Simulation summary

| Compound | Space group | System | Theory | Remark | Result | experiment |
|---|---|---|---|---|---|---|
| thallium(I) oxide | P-3m1 | - | r2SCAN+rVV10 | - | crystal density 10.32 g/cm3; formation energy with respect to competing phases -82 meV/atom; cohesive energy 3.20 eV per atom | Tl2O (R-3m): cohesive energy 2.69 eV per atom (heats of formation); Tl2O (rhombohedral, R-3m): density 10.36 g/cm³ |
| elpasolite Cs2NaLuBr6 | - | - | r2SCAN | without LO-TO splitting | highest phonon wavenumber at q = 0 (without LO–TO splitting) 181 cm^-1 | - |
| Ba2ScHO3 | I4mm | - | r2SCAN | - | crystal density 5.22 g/cm3; formation energy with respect to competing phases 12 meV/atom; cohesive energy 5.50 eV per atom | - |
| thallium antimony sulfide | P4122 | - | HSE06 | - | theoretical band-gap energy 1.36 eV | TlSbS2 (P-1): band gap 1.67 eV (direct) |
| tetragonal scheelite bismuth vanadate | - | - | evGW0 from PBE | - | lowest direct quasiparticle bandgap at the evGW₀ level 3.90 eV | - |
| HfOs intermetallic | Pm-3m | - | r2SCAN | - | bulk resistivity at room temperature 4.0 μΩ·cm | - |
| NaTlB2S6 | P1 | - | r2SCAN+rVV10, from the elastic constants | - | polycrystalline P-wave velocity VP 3.63 km/s; vt (polycrystal) 1.93 km/s; elastic Debye temperature 220 K | - |
| rubidium potassium iron fluoride Rb2KFeF6 | Fm-3m | - | r2SCAN+U, at 0 K, by one route | - | spontaneous polarization 0.0 μC/cm2 | - |
| calcium gallium germanide CaGaGe | P63/mmc | - | r2SCAN | - | mean atomic volume 22.1 Å³ per atom | volume 22.31 Å³/atom (diffraction) |
| RbTlH2S2 | Pm | - | DD-r2SCANH with spin-orbit coupling | - | energy by which the lowest direct gap exceeds the band gap with the DD-r2SCANH functional 0.55 eV | - |
| chalcopyrite silver indium telluride | - | - | HSE06 | - | theoretical band-gap energy 0.99 eV | band gap 1.0 eV |
| elpasolite K2NaInF6 | - | - | HSE06 | - | theoretical band-gap energy 7.65 eV | - |
| delafossite AuAlO2 | R-3m | - | r2SCAN | - | crystal density 9.55 g/cm3; formation energy with respect to competing phases 14 meV/atom; cohesive energy 5.26 eV per atom | - |
| BaRh2P2 | I4/mmm | element: Rh | r2SCAN, with a core hole | - | average Rh 3d5/2 binding energy (core-hole method) 307.84 eV; site-to-site spread in Rh 3d5/2 binding energy (max − min) 0.00 eV | - |
| silver cadmium vanadium oxide AgCdVO4 | Fdd2 | - | HSE06 | - | HSE06 band gap 3.06 eV | - |
| RbZn(NO2)3 | R3 | - | r2SCAN | - | enthalpy of formation -0.70 eV per atom | - |
| Na5As2H | Amm2 | - | r2SCAN | - | theoretical Kane energy at the minimum direct band gap 2.01 eV; theoretical energy of the absorption threshold above the fundamental gap 0.11 eV | - |
| RbGeS2 | C2/m | - | r2SCAN+rVV10 | - | crystal density 3.13 g/cm3; formation energy with respect to competing phases 55 meV/atom; cohesive energy 3.65 eV per atom | - |
| K4H3(OH) | Fmm2 | - | rev-vdW-DF2 | - | crystal density 1.64 g/cm3; formation energy with respect to competing phases 15 meV/atom | - |
| ThCo2B2C | I4/mmm | - | linear response in PBEsol | - | electron-phonon coupling strength 0.23 | - |
| rock-salt BaO | Fm-3m | - | r2SCAN, averaged at 300 K | - | average effective mass of holes 1.035 mₑ | - |
| PdTe2 | P-3m1 | - | rev-vdW-DF2 | - | net spin moment 0.00 μB/atom | - |
| BaHf(BO3)2 | R-3 | - | r2SCAN | - | electron density-of-states effective mass 1.43 mₑ; effective electron mass mn* in the direction of lowest mass 0.91 mₑ; maximum directional electron effective mass 2.78 mₑ; splitting between the lowest and next conduction bands at the conduction band minimum 0.50 eV; hole DOS mass 3.93 mₑ; hole effective mass in the lightest direction 2.50 mₑ | - |
| Cs2KAu3Sb2 | R-3m | - | r2SCAN+rVV10 | - | enthalpy of formation -0.49 eV per atom | - |